Simulation summary

formula  space group  case  functional  remark  result  measured
BiRuO3  R3c  +4.5% shear strain between [0001] and [1-100]  r²SCAN  -  mean nearest-neighbour distance 2.107 Å; min. Ru–1NN distance 2.030 Å; longest Ru–neighbour distance in the first coordination sphere 2.100 Å  -
Co  Fm-3m  -  r²SCAN  -  net magnetic moment μ 1.87 μB per atom  saturation moment per atom 1.7 μB (close-packed cubic)
Bi3SbTe6  Pm  +3% biaxial strain in the (001) plane  SevenNet-0+D3(BJ) (machine-learned potential)  -  ΔE vs. the undeformed cell 7.320 meV atom⁻¹; mean in-plane normal stress in the tension-positive convention 1.125 GPa  -
orthorhombic TiMo intermetallic  Cmmm, No. 65  -  SevenNet-l3i5 (machine-learned potential)  without LO-TO splitting  highest-frequency Γ mode without LO–TO splitting 225 cm-1  -
berlinite (AlPO4)  P3121  -  r²SCAN  -  volume per atom 12.9 Å³ per atom  volume 12.86 Å³/atom (diffraction)
tetragonal Ag<sub>2</sub>Li<sub>4</sub>BiSb (silver lithium bismuth antimonide)  P4/nmm, No. 129  ε_[100] = +1%, uniaxial  PBEsol  -  theoretical energy gap 0.00 eV  -
tetragonal ordered Hg<sub>0.5</sub>Zn<sub>0.5</sub>S<sub>0.5</sub>Se<sub>0.5</sub>  P4/mmm, No. 123  -  PBE+D3(BJ)  -  DOS within ~0.2 eV of E<sub>F</sub> 0.295 states/eV per atom; average band velocity magnitude at E<sub>F</sub> 6.382 10⁵ m/s  -
Ga2TeSe  -  sheet, +1.5% uniaxial strain along a shortest lattice vector  PBE  doubtful  electron affinity χ 4.43 eV  -
PbSi9  C2  -  PBE+D3  doubtful: it includes the strain energy of another functional's geometry  heat of formation 0.36 eV atom⁻¹  -
rhombohedral Al<sub>4</sub>NPSb<sub>2</sub>  R3m, No. 160  -  LAK  doubtful: it includes the strain energy of another functional's geometry  heat of formation -0.18 eV atom⁻¹  -
rhombohedral RhCu<sub>3</sub> intermetallic  R-3m, No. 166  -  PET-OMat-S (machine-learned potential)  -  elastic stiffness coefficient c<sub>44</sub> 55.02 GPa; Poisson's ratio (Voigt–Reuss–Hill average) 0.323; longitudinal wave speed c<sub>L</sub> in a polycrystal 5.095 km s⁻¹; speed of sound (shear waves, polycrystal) 2.607 km s⁻¹; θ<sub>D</sub>^el 374.0 K  -
trigonal ordered Sn<sub>0.125</sub>Si<sub>0.875</sub>  P3m1, No. 156  (0001) plane strained biaxially by +1%  r²SCAN  -  ΔE vs. the undeformed cell 2.671 meV atom⁻¹; mean in-plane normal stress in the tension-positive convention 1.985 GPa  -
Gd2La5Pt16  I-42m  -  PBE+U  -  net magnetic moment μ 0.62 μB per atom  -
orthorhombic W<sub>2</sub>MoO<sub>9</sub> (tungsten molybdenum oxide)  Cmmm, No. 65  -  PBEsol  doubtful: the gap is so narrow that the bands may be inverted  electron effective mass m* 0.22 m_0  -
rhombohedral ZrSnGeSi<sub>3</sub>N<sub>8</sub>  R3m, No. 160  ε_[0001] = -1.2%, uniaxial  PET-OMAD-S (machine-learned potential)  -  ΔE vs. the undeformed cell 1.822 meV atom⁻¹; axial stress under uniaxial loading (tensile positive) -4.742 GPa  -
tetragonal Sr<sub>3</sub>CuFe<sub>2</sub>O<sub>6</sub> (strontium copper iron oxide)  P4/mmm, No. 123  biaxially strained by +1.6% in the (001) plane, cell otherwise fixed  PBEsol  -  net magnetic moment μ 0.55 μB per atom  -
Gd2Cu5Zn2  R-3m  -  PBE+U  -  net magnetic moment μ 1.67 μB per atom  -
L12 Ni<sub>3</sub>Fe  Pm-3m, No. 221  uniaxial [001] strain of +1%, laterally clamped  LDA  -  mean nearest-neighbour distance 2.439 Å; min. Ni–1NN distance 2.439 Å; longest Ni–neighbour distance in the first coordination sphere 2.451 Å  -
iron(II) bromide  -  sheet  MACE-MPA-0 (machine-learned potential)  -  average in-plane Young's modulus Y<sub>2D</sub> 27.72 N/m  -
monoclinic ordered In<sub>0.875</sub>Al<sub>0.125</sub>P<sub>0.25</sub>As<sub>0.75</sub>  Pm, No. 6  pressure: 6 GPa  PBE  -  theoretical lowest direct bandgap 0.374 eV  -
CaCdAsI  Pmm2  -  PBEsol  -  volume per atom 37.3 Å³ per atom  -
orthorhombic Fe<sub>2</sub>CuPt<sub>3</sub>Ni<sub>2</sub> intermetallic  Pmmm, No. 47  -  rVV10  not the ground state  DOS within ~0.2 eV of E<sub>F</sub> 0.891 states/eV per atom; spin polarization near E<sub>F</sub> -57.86 %; highest spin moment of any atom 2.963 μB  -
tetragonal SRO  I4/mcm, No. 140  -  WC  -  DOS within ~0.2 eV of E<sub>F</sub> 0.533 states/eV per atom; spin polarization near E<sub>F</sub> -19.39 %; highest spin moment of any atom 1.057 μB  SrRuO3 (perovskite, Pnma): ordered moment 1.4 μB (for Ru, neutron diffraction)
stannite Cu<sub>2</sub>CdSiTe<sub>4</sub>  -  -  PBEsol  -  volume per atom 27.2 Å³ per atom  -